Simulation summary

## WTa2Si6 (space group #139)
r²SCAN+rVV10 results
volume: 14 Å³/atom

## CrScTeO6(0001) surface (space group #163)
r²SCAN+U results
remark: may be polar
surface energy: 2.1 J/m2

## Cu2BN (space group R3m)
r²SCAN results
density: 5.39 g/cm³
energy above competing phases: 244 meV/atom
cohesive energy: 5.14 eV/atom
states at Fermi level: 0.17 per eV per atom

## BiLuSe2 (space group #166)
r²SCAN+rVV10 results
spin polarisation of the current, negative for the minority spin: 0.00 %
root-mean-square Fermi velocity: 10.06 10⁵ m/s
lowest plasma frequency of any direction: 0.62 eV
resistivity times mean free path: 33.8 10⁻¹⁶ Ω m²
resistivity times mean free path, along the best axis: 22.7 10⁻¹⁶ Ω m²
plasma frequency along a: 4.67 eV

## spinel CdAl2S4 (space group Fd-3m)
HSE06 results
magnetic moment: 0.0 μB/atom

## W3O8(021) surface (space group #65)
r²SCAN+U results
surface energy: 0.6 J/m2

## Sn6Ag3Ir5Ta2Zr6Ge2 (space group #217)
HSEsol results
magnetic moment: 0.0 μB/atom

## ZnCdSiSe4 (space group #82)
HSEsol results
formation energy: -0.7 eV/atom

## Ba3O (space group P63/mcm)
r²SCAN+rVV10 results
formation energy: -1.4 eV/atom

## Be5Se4S (space group #160)
r²SCAN+rVV10 results
shear modulus: 59 GPa
Young's modulus: 144 GPa

## TlBa2NbO6 (space group Fm-3m)
HSE06 results
calculated band gap: 3.8 eV

## CoLa2BaS5 (space group #140)
r²SCAN results
volume: 24 Å³/atom
expt.: volume = 23.61 Å³/atom (diffraction)